Ca2CN2F2 in P21/m, No. 11 | DFT-HSE06 | computed VBM–CBM gap 5.11 eV
WSeS in P-6m2 | DFT-HSE06 | computed VBM–CBM gap 1.24 eV; vs experimental value: WSeS (P3m1): optical gap 1.84 eV (film, 1 layer, photoluminescence band centre)